Calculated properties

- CrSi2(110) surface [No. 139], slab thickness = 8.7 Å: PW91 (remark: doubtful) density of states within about 0.2 eV of the Fermi energy 0.701 states/eV per atom
- AsIn3P2 [No. 8]: MACE-MPA-0 (machine-learned potential) volume 27.6 Å3/atom
- CuTi2 [No. 139]: WC density of states within about 0.2 eV of the Fermi energy 0.621 states/eV per atom, Fermi velocity averaged over the Fermi surface 3.174 10⁵ m/s
- TaNb5As3P3 [Cm]: DFT-PBE density of states within about 0.4 eV of the Fermi energy 0.261 states/eV per atom
- MoS8Sn3 [No. 166]: DFT-r2SCAN cell length a 7.396 angstrom, unit-cell parameter c 17.67 angstrom
- C2GeSi2Sn [No. 119], neutral C interstitial, 54-site supercell, all Δμ = 0 relative to the elemental phases: MACE-MPA-0 (machine-learned potential) (remark: doubtful: it relaxed to a cell whose proportions differ from the given one's by over 8%) formation enthalpy 2.57 eV
- epsilon-Cu3Sn [No. 59], Bi on the Sn site, 25% Bi substitution: DFT (LDA) density of states within about 0.4 eV of the Fermi energy 0.255 states/eV per atom
- BN(110) surface [No. 216], slab thickness = 8.9 Å: HSE06@PBE calculated electronic band gap 3.78 eV; vs observed: bulk BN (zincblende, F-43m): band gap 6.4 eV (300 K, indirect)
- B20 AuBe: DFT-PBEsol cell length a 4.658 angstrom; vs observed: a = 4.668 Å (cubic FeSi-type B20, 300 K, powder X-ray diffraction)
- Mg2O7Zn5 [No. 160], neutral O vacancy (site 1 of 7), cell size N_atoms = 42: HSE06+D3(BJ)-ATM calculated largest spacing between adjacent energy levels near the Fermi level 1.715 eV, calculated E_LUMO − E_HOMO 1.715 eV
- Se2Si [No. 15], Cl on the Se site, 1 out of 24: DFT (LDA) (remark: doubtful) total spin moment per cell 0.000 Bohr magnetons, largest on-site spin moment 0.000 Bohr magnetons
- 2H-GaS, sheet, 2-layer: r2SCAN+D3(BJ) energy of cleavage 0.27 J m-2
- GaInSe2 [No. 186], sheet, 3-layer: DFT (LDA) (remark: doubtful) ionization potential (IP) 5.89 eV
- MoSeTe [No. 160]: MS2 calculated electronic band gap 0.62 eV
- Al2Ga4N5P [No. 5]: DFT-PBEsol (remark: doubtful) ε_∞ (isotropic average) 6.739, n_∞ (orientational average) 2.596
- AlAsB2P2(11-20) surface [No. 156], slab thickness = 6.7 Å: DFT-r2SCAN electron affinity χ 4.68 eV
- Pd3Ru [No. 221]: DFT-PBEsol crystal density 12.23 g/cm^3, mean nearest-neighbor separation 2.723 angstrom, cell length a 3.850 angstrom, average distance from Pd to its 12 nearest neighbors 2.723 angstrom, average distance from Ru to its 12 nearest neighbors 2.723 angstrom
- Nb5Te4(001) surface [No. 87], slab thickness = 7.3 Å: DFT (LDA) calculated electronic band gap 0.00 eV
- MgO4Zn3 [No. 215]: DFT-PBEsol volume 11.8 Å3/atom
- C4Si3Ti(11-20) surface [No. 156], slab thickness = 4.7 Å: DFT-HSE06 (remark: doubtful: the step to a band edge, which was taken from another method's bands, may not hold here) ionization potential (IP) 5.06 eV
- GeO8SiZr2 [No. 10]: HSE06@PBE calculated electronic band gap 3.32 eV
- GeSb2Se2Te2 [No. 160]: rev-vdW-DF2 cell length a 4.163 angstrom, unit-cell parameter c 39.97 angstrom, crystal density 6.056 g/cm^3, mean nearest-neighbor separation 2.901 angstrom, average interlayer spacing 13.32 angstrom
- BrPTi2 [No. 187]: DFT-PBE density of states within about 0.2 eV of the Fermi energy 0.628 states/eV per atom, Fermi velocity averaged over the Fermi surface 2.217 10⁵ m/s, modulus of rigidity (Hill average) 57.69 GPa, E_VRH 140.3 GPa, elastic modulus C11 142.8 GPa, elastic modulus C12 53.96 GPa
- β-Ge3N4 [No. 176], neutral N vacancy (site 2 of 2), 28-atom simulation cell, Ge-rich chemical potentials: DFT (LDA) (remark: doubtful: it includes the strain energy of another functional's geometry) formation enthalpy 2.68 eV